DFT results

r²SCAN run on chalcopyrite silver aluminum disulfide (space group I-42d) finished: a-axis lattice constant = 5.724 Å, length of lattice vector c = 10.34 Å [lab value: a = 5.707, c = 10.28 Å (chalcopyrite, 298 K)]
GGA-PBE run on HfZr4O10 (space group I4/m), Y substituting for Hf, 1 in 4 finished: a-axis lattice constant = 8.109 Å, length of lattice vector c = 5.126 Å, average nearest-neighbor distance at the 8-coordinate dopant site = 2.316 Å, lattice volume change on a per-atom basis = 0.920 %
GGA-PBEsol run on alpha-ZrSi (space group Pnma), W substituting for Zr, 6.25% W finished: a-axis lattice constant = 6.888 Å, b lattice parameter = 3.764 Å, length of lattice vector c = 5.250 Å, average nearest-neighbor distance at the 7-coordinate dopant site = 2.697 Å, lattice volume change on a per-atom basis = -1.511 %
GGA-PBEsol run on rock-salt hafnium(III) nitride finished: a-axis lattice constant = 4.497 Å [lab value: a = 4.526 Å (cubic)]
GGA-PBEsol run on Hg2SnCdTe4 (space group P4/mmm) finished: a-axis lattice constant = 4.303 Å, length of lattice vector c = 12.09 Å, mass per unit volume = 8.479 g/cm³, average nearest-neighbor distance = 3.000 Å, average bond length from Te to its 6 closest atoms = 3.036 Å
GGA-PBEsol run on ordered Hf0.5Ti0.5GeSi (space group F222) finished: a-axis lattice constant = 5.000 Å, b lattice parameter = 8.551 Å, length of lattice vector c = 8.806 Å, mass per unit volume = 7.547 g/cm³, average nearest-neighbor distance = 2.620 Å, minimum distance between any two atoms = 2.609 Å
GGA-PBEsol run on InSc4YN6 (space group C2/m) finished: a-axis lattice constant = 5.585 Å, b lattice parameter = 9.758 Å, length of lattice vector c = 5.582 Å
GGA-PBEsol run on VNb2Ta3C3 (space group P3m1) finished: a-axis lattice constant = 3.072 Å, length of lattice vector c = 14.55 Å
GGA-PBEsol run on ordered ZnSe0.5Te0.5 (space group R3m), substitutional Cl on the Se site (Cl_{Se}), 1 of 7 replaced finished: a-axis lattice constant = 4.193 Å, length of lattice vector c = 20.18 Å, average nearest-neighbor distance at the 4-coordinate dopant site = 2.656 Å, lattice volume change on a per-atom basis = 1.808 %
GGA-PBEsol run on ordered SnAs0.75P0.25 (space group Pm-3m) finished: a-axis lattice constant = 5.673 Å
r²SCAN run on In4AlGaAs6 (space group Cm) finished: a-axis lattice constant = 7.303 Å, b lattice parameter = 12.63 Å, length of lattice vector c = 7.303 Å
GGA-PBE run on 4H-zinc(II) sulfide (space group P63mc), substitutional In on the Zn site (In_{Zn}) (site 1 of 2), with 25% indium finished: a-axis lattice constant = 3.896 Å, length of lattice vector c = 13.60 Å, average nearest-neighbor distance at the 4-coordinate dopant site = 2.684 Å, lattice volume change on a per-atom basis = 10.74 %
GGA-PBEsol run on CoNiB (space group Ima2) finished: a-axis lattice constant = 4.159 Å, b lattice parameter = 4.917 Å, length of lattice vector c = 4.922 Å, mass per unit volume = 8.477 g/cm³, average nearest-neighbor distance = 2.092 Å, minimum distance between any two atoms = 2.079 Å
GGA-PBEsol run on NaFeAs (space group P4/nmm) finished: a-axis lattice constant = 3.868 Å, length of lattice vector c = 6.843 Å [lab value: a = 3.949, c = 7.04 Å (tetragonal, powder, diffraction)]
GGA-PBE run on TaSe4 (space group P4/mcc) finished: a-axis lattice constant = 6.007 Å, length of lattice vector c = 6.473 Å, mass per unit volume = 7.064 g/cm³, average nearest-neighbor distance = 2.610 Å, average bond length from Ta to its 8 closest atoms = 2.690 Å
r²SCAN+D3(BJ) run on ReMoS3Se (space group Pm) finished: a-axis lattice constant = 5.530 Å, b lattice parameter = 3.183 Å, length of lattice vector c = 6.519 Å, mass per unit volume = 6.912 g/cm³, average nearest-neighbor distance = 2.399 Å, lattice angle β of the conventional cell = 106.8 degrees
r²SCAN run on ullmannite-type PdSbS finished: a-axis lattice constant = 6.242 Å [lab value: a = 6.185 Å]
GGA-PBEsol run on Zr2N (space group P42/mnm) finished: a-axis lattice constant = 5.370 Å, length of lattice vector c = 3.276 Å
GGA-PBE run on Ge3Si3N8 (space group Cc), Sb substituting for Ge (site 1 of 3), 1 in 6 finished: a-axis lattice constant = 8.234 Å, b lattice parameter = 14.13 Å, length of lattice vector c = 5.834 Å, average nearest-neighbor distance at the 4-coordinate dopant site = 2.073 Å, lattice volume change on a per-atom basis = 3.498 %
GGA-PBEsol run on germanium(II) telluride (space group P63/mmc) finished: a-axis lattice constant = 4.089 Å, length of lattice vector c = 7.189 Å, mass per unit volume = 6.387 g/cm³, average nearest-neighbor distance = 2.967 Å, minimum distance between any two atoms = 2.967 Å [lab value: GeTe (R3m): density 6.14 g/cm³]
GGA-PBEsol run on lithium metatantalate (space group Cmcm) finished: a-axis lattice constant = 6.589 Å, b lattice parameter = 7.527 Å, length of lattice vector c = 5.635 Å
GGA-PBE run on ordered GaP0.5As0.5 (space group C2) finished: a-axis lattice constant = 5.623 Å, b lattice parameter = 5.616 Å, length of lattice vector c = 5.630 Å, mass per unit volume = 4.583 g/cm³, average nearest-neighbor distance = 2.420 Å, average bond length from As to its 4 closest atoms = 2.465 Å
PBE+D3(BJ) run on ordered In0.25Ga0.75Te (space group P3m1), substitutional Bi on the Te site (Bi_{Te}) (site 2 of 4), 1 of 16 replaced finished: a-axis lattice constant = 4.136 Å, length of lattice vector c = 16.71 Å, average nearest-neighbor distance at the 3-coordinate dopant site = 2.887 Å, lattice volume change on a per-atom basis = -0.360 %
GGA-PBEsol run on GeSi9 (space group R3m), P substituting for Si (site 4 of 9), 1 in 36 finished: a-axis lattice constant = 3.860 Å, length of lattice vector c = 46.87 Å, average nearest-neighbor distance at the 4-coordinate dopant site = 2.346 Å, lattice volume change on a per-atom basis = -0.660 %